Formula	Symmetry	System	measured	Functional	Remark	Result
Rh-Ni-In compound Rh4NiIn5	P4/mmm, tetragonal	(110)-oriented surface, film thickness 8.8 Å	-	DFT-HSE06	-	work function Φ 4.47 eV
ZrIn2	I41/amd	-	-	MVS	-	DOS near EF (about ±0.4 eV) 0.356 states/eV per atom
Cd2HgSe2Te	Cm, monoclinic	(010)-oriented surface, film thickness 11.0 Å	-	DFT-HSE06	-	surface energy σ 0.22 J/m2
niobium tungsten silicide Nb2WSi2	P4/mbm, tetragonal	(100)-oriented surface, film thickness 9.8 Å	-	MS-PBEl	-	DOS near EF (about ±0.2 eV) 0.517 states/eV per atom
Pd5CuAl6	P2/m	-	-	vdW-DF-cx	-	DOS near EF (about ±0.4 eV) 0.263 states/eV per atom
platinum bismuth antimonide PtBiSb	P2_13, cubic	-	-	DFT-PBEsol	-	DOS near EF (about ±0.4 eV) 0.276 states/eV per atom
In2GeSiO7	Cm, monoclinic	Cd_In defect, on 1 of 6 sublattice sites	-	DFT-HSE06	doubtful: it includes the strain energy of another functional's geometry	energy of substitution 3.82 eV
rubidium zinc phosphide RbZnP	P-6m2, hexagonal	Ge_P defect, on 1 of 12 sublattice sites	-	r2SCAN+D3(BJ)	doubtful	energy of substitution 1.90 eV
calcium platinum palladium boride Ca3Pt6PdB2	C2/m, monoclinic	Au_Pt defect, on 1 of 18 sublattice sites	-	PET-MAD-S 1.6 (machine-learned potential)	-	energy of substitution 0.95 eV
Zr6CN2	P-31m	(10-10) surface, 4.9 Å film	-	DFT-r2SCAN	-	surface energy σ 1.99 J/m2
SnGe4Se4Te	R3m, rhombohedral	-	-	DFT-PBEsol	-	shear modulus (VRH average) 29.63 GPa; E_Hill 73.39 GPa; elastic stiffness coefficient c11 106.5 GPa; elastic stiffness coefficient c12 23.26 GPa; elastic stiffness coefficient c13 30.12 GPa
Mg-Rh-Cu compound Mg5Rh6Cu	Immm, orthorhombic	(001)-oriented surface, film thickness 13.0 Å	-	r2SCAN+SOC	-	work function Φ 4.25 eV
NaGeSb	P6_3mc, hexagonal	-	-	PET-OMat-S (machine-learned potential)	without LO-TO splitting	highest Γ-point phonon frequency 218 cm⁻¹
Th2NAsO	P2/m	-	-	DFT-r2SCAN	-	hole conductivity effective mass (directional harmonic mean) 0.765 m_0
U2N2ICl	P4mm, tetragonal	-	-	DFT-r2SCAN	doubtful: it includes the strain energy of another functional's geometry	energy of mixing ΔE_mix (reference states: UNCl and UNI, both in space group P4/nmm) 6.675 meV per atom
calcite-type scandium orthoborate	R-3c, rhombohedral	-	density 3.47 g/cm³ (calcite, X-ray), a = 4.759, c = 15.321 Å	DFT-r2SCAN	-	density 3.439 g/cm^3; average distance from each atom to its closest neighbor 1.527 Å; a-axis length 4.763 Å; unit-cell parameter c 15.30 Å; avg. distance from Sc to its 6 NNs 2.127 Å
lanthanum indium oxide La3InO3	C2/m, monoclinic	neutral V_In defect, supercell size: 28 atoms	-	DFT-r2SCAN	doubtful	DOS near EF (about ±0.4 eV) 0.253 states/eV per atom
Mg-La-Sn compound MgLaSn	I4/mmm, tetragonal	(100)-oriented surface, film thickness 9.1 Å	-	DFT-HSE06	-	computed band gap Eg 0.00 eV
GeSiS3	P2_1/c, monoclinic	nanosheet, 1 ML	-	DFT-r2SCAN	-	electron affinity 3.29 eV
Heusler Co2MnGa	-	(110)-oriented surface, film thickness 8.0 Å	-	DFT-PBEsol	-	average distance from each atom to its closest neighbor 2.392 Å; film thickness measured between the outermost atomic centers 6.260 Å; shortest interatomic distance 2.339 Å
hafnium tritelluride	P2_1/m, monoclinic	Ti_Hf defect, on 1 of 8 sublattice sites	-	r2SCAN+D3(BJ)	-	DOS near EF (about ±0.4 eV) 0.292 states/eV per atom
rubidium manganese vanadium bromide RbMnVBr6	P312, trigonal	-	-	r2SCAN+rVV10	doubtful: the run may have ended in a false, metastable or unconverged electronic or spin state	DOS near EF (about ±0.4 eV) 0.449 states/eV per atom
scandium hafnium nitride Sc3Hf5N8	R-3m, rhombohedral	-	-	HSE12s	-	DOS near EF (about ±0.4 eV) 0.216 states/eV per atom
Al10As3P5Sb2	Pm, monoclinic	-	-	DFT-r2SCAN	-	DOS near EF (about ±0.4 eV) 0.237 states/eV per atom